Calculated properties

| Formula | Symmetry | System | Method | Remark | Result | experiment |
|---|---|---|---|---|---|---|
| wurtzite CdO | P63mc | -1% biaxial strain in the (0001) plane | PBEsol | - | average in-plane stress (σ$_{xx}$ + σ$_{yy}$)/2 (tensile > 0) -0.905 GPa | - |
| hollandite-type Ir$_4$KO$_8$ | #87 | -3% biaxial strain in the (001) plane | PBE | doubtful | E(ε) − E(0) 15.27 meV atom⁻¹ | - |
| germanium monosulfide | - | 2D form | PBEsol | - | lattice parameter along the a axis 3.742 Å; nearest-neighbor distance averaged over all atoms 2.374 Å; distance between the outermost atomic planes 2.412 Å | - |
| rhombohedral Co$_3$Ge$_2$S$_2$ | #166 | - | PBEsol | - | net magnetization 0.06 μB/atom | - |
| LiFePO4 | Pnma | - | PET-OMat-S (machine-learned potential) | not the ground state | volume per atom 10.8 A^3/atom | volume = 10.41 Å³/atom (293 K, diffraction) |
| Hf2GeSiO8 | I-4 | - | PBEsol | - | volume per atom 9.9 A^3/atom | - |
| monoclinic NiTiHf$_2$Si$_4$ | #6 | +5.4% shear strain between [100] and [010] | r²SCAN | - | calculated band gap 0.00 eV | - |
| rhombohedral WHfAg$_2$S$_6$ | #146 | - | r²SCAN | doubtful: it includes the strain energy of another functional's geometry | ΔH$_f$ -0.64 eV per atom | - |